First-principles data

Within MACE-MPA-0 (machine-learned potential), RuNiSi4 in P4/mmm (remark: doubtful: it relaxed to a cell whose proportions differ from the given one's by over 8%; without LO-TO splitting) is found to have an ω_max(Γ) of 394 1/cm.
Within MACE-MPA-0 (machine-learned potential), Fe2CoPt3Ni2 in Pmm2 (+4.5% shear strain between [001] and [010]) is found to have a strain-induced change in total energy of 10.10 meV/atom and a shear component of the stress tensor of 5.427 GPa.
spinel LiV₂O₄ ((001) in-plane biaxial strain of -0.75%) was studied in CHGNet 0.3.0 (machine-learned potential), where its atomic volume equals 10.7 Å³ per atom. In experiments on unstrained LiV2O4 (Fd-3m), the volume is 10.00 Å³/atom (295 K, diffraction).
Within PET-OMat-S (machine-learned potential), MnFePdNi5 in Amm2 (-1.5% biaxial strain in the (001) plane) is found to have a strain-induced change in total energy of 3.976 meV/atom and an average in-plane stress (tensile positive) of -3.717 GPa.
Within PBE+U, Ca3Fe2MnO8 in P21 is found to have a maximum spin magnetic moment on a single atom of 4.240 μB.
rhombohedral Bi in R-3m was studied in optB88-vdW (remark: doubtful: the k-mesh, or the interpolation on it, may be too coarse), where its DOS within ~0.4 eV of EF equals 0.191 states/eV per atom.
Within MACE-MPA-0 (machine-learned potential), hexagonal Pd₃Pt₃GeSi₂ in P6̄, #174 is found to have a stiffness matrix element C44 of 58.37 GPa, an isotropic Poisson ratio (VRH) of 0.386, a longitudinal sound speed in the polycrystalline material of 4.394 km/s, an isotropic aggregate VS of 1.892 km/s and a Debye temperature derived from elastic moduli of 257.8 K.
Within HSE06@PBE, rhombohedral AsI₃ in R3̄, #148 is found to have a calculated smallest direct gap of 2.905 eV.
Within SevenNet-l3i5 (machine-learned potential), B2 IrAl in Pm-3m (remark: without LO-TO splitting) is found to have an ω_max(Γ) of 258 1/cm.
tetragonal Sr₂TiPbO₆ in I4/m, #87 was studied in r2SCAN meta-GGA (remark: doubtful: it includes the strain energy of another functional's geometry), where its formation energy per atom equals -2.69 eV per atom.
WMoO6 in Pmm2 (at 10 GPa) was studied in DFT (PBE), where its maximum first-shell bond length around tungsten equals 1.888 Å and its volume change equals -6.259 %.
Within DFT (PBE), NbMoN2 in P63/mmc (+1.5% biaxial strain in the (0001) plane) is found to have an atomic volume of 10.7 Å³ per atom.
tetragonal LiLaV₂O₇ in I4̄m2, #119 was studied in AM05 (remark: doubtful: it includes the strain energy of another functional's geometry), where its formation energy per atom equals -2.78 eV per atom.
Within PBE0, cubic Mg₃As₂ in Pn3̄m, #224 ((001) in-plane biaxial strain of +1.6%) is found to have a calculated Eg of 1.94 eV. As measured, unstrained Mg3As2 (cubic, Ia-3) has a band gap of 2.6 eV.
Within DFT (PBEsol), GaAlSb2 in P3m1 (-0.75% uniaxial strain along [11-20]) is found to have an atomic volume of 28.8 Å³ per atom.
Within DFT (PBE), hexagonal Sc₂InPAs₂ in P6̄m2, #187 (cell parameters taken from Sc₂GaPAs₂) is found to have a DOS within ~0.2 eV of EF of 0.298 states/eV per atom.
TiNi3GeSi3 in Pm (+4.5% biaxial strain in the (001) plane, other dimensions held) was studied in DFT (PBE), where its DOS within ~0.2 eV of EF equals 0.675 states/eV per atom, its strain-induced change in total energy equals 44.94 meV/atom and its average in-plane stress (tensile positive) equals 10.54 GPa.
Within LDA (VWN), Hf2TiC3 in P-3m1 (-0.75% biaxial strain in the (0001) plane) is found to have a DOS within ~0.2 eV of EF of 0.151 states/eV per atom.
trigonal In₃GaSe₄ in P3m1, #156 was studied in DFT-LDA, where its stiffness matrix element C33 equals 36.54 GPa and its stiffness matrix element C44 equals 7.95 GPa.
Within DFT (PBEsol), orthorhombic FePtPdNi in Pmmm, #47 is found to have an a of 3.620 Å, a length of lattice vector b of 3.787 Å, a cell parameter along the c axis of 3.807 Å, a D_calc of 13.24 g cm⁻³, a mean distance to the closest neighbouring atom of 2.619 Å and a minimum distance from Pt to its nearest neighbors of 2.619 Å.
Within DFT (PBE), HfNb2VC4 in R3m (-1% biaxial strain in the (0001) plane) is found to have a lattice strain perpendicular to the (0001) planes of 0.659 %.
rhombohedral KLaTe₂ in R3̄m, #166 (+1% [11̄00] uniaxial strain) was studied in MACE-MPA-0 (machine-learned potential), where its atomic volume equals 40.2 Å³ per atom. Experimentally, unstrained KLaTe2 (R-3m) has a volume of 38.36 Å³/atom (diffraction).
Within DFT (PBE), cubic FeSi in Fm3̄m, #225 (remark: not the ground state; doubtful: it includes the strain energy of another functional's geometry) is found to have an energy relative to the P213 phase of 778.6 meV/atom.
Within LDA (VWN), hexagonal NbVS₄ in P6̄m2, #187 is found to have a DOS within ~0.2 eV of EF of 0.793 states/eV per atom, a spin polarization near the Fermi level of -14.56 % and a maximum spin magnetic moment on a single atom of 0.551 μB.
Within DFT (PBEsol), WTiSi2 in Imm2 (-1% uniaxial strain along [001]) is found to have an atomic volume of 14.4 Å³ per atom.
tetragonal SiGe₅ in I4̄m2, #119 (at 1.5 GPa) was studied in GW (G0W0@PBE), where its calculated Eg equals 0.83 eV.
monoclinic NiVP₂O₈ in P2₁/m, #11 was studied in r2SCAN meta-GGA, where its magnetic moment per atom equals 0.08 Bohr magnetons per atom.
orthorhombic Sn₂CN₄ in Aea2, #41 was studied in DFT (PBE), where its electron effective mass equals 0.61 m0.
1T-TiSe₂ ((0001) biaxial strain, ε∥ = +3%, ε⊥ = 0) was studied in PBE+D3(BJ), where its mean distance to the closest neighbouring atom equals 2.566 Å, its minimum distance from Se to its nearest neighbors equals 2.566 Å and its maximum first-shell bond length around selenium equals 2.566 Å.
FePd in Pm-3m was studied in DFT (PBE) (remark: not the ground state; doubtful: it includes the strain energy of another functional's geometry), where its formation energy per atom equals 0.08 eV per atom.
Within r2SCAN meta-GGA, tetragonal Ba₈As₄OH₂ in I4/mmm, #139 is found to have a Debye temperature derived from elastic moduli of 211.4 K.
Within DFT (PBE), Hf7V in P-6m2 (remark: doubtful) is found to have an atomic volume of 21.6 Å³ per atom.